Cs2PuCl6 (P-3m1) | GGA-PBEsol | calculated bandgap 0.35 eV
Sc3YC2Se2 (P3m1, #156) | HISS (remark: doubtful) | calculated bandgap 0.46 eV
ZnBaBO3F (P-6, #174) | rev-vdW-DF2 | calculated bandgap 3.62 eV; vs lab value: optical gap 5.56 eV (UV cut-off)
Ga3TiN4 (Pm-3m, #221) | HSE | calculated bandgap 0.00 eV
GaBNP (P3m1, #156), at a pressure of 2 GPa | MN12-SX | calculated bandgap 1.31 eV
Ca2Au2AsP (P3m1), +1.8% shear strain between [0001] and [11-20] | HSE (remark: doubtful) | calculated bandgap 0.00 eV
CdAg2SiSSe3 (Cm, #8), (001)-plane biaxial strain: +2%, cell clamped out of plane | HSE | calculated bandgap 1.35 eV
Ge2SSe2Te (P3m1, #156), lattice parameters set to Zr2SSe2Te values | LDA (VWN) | calculated bandgap 0.00 eV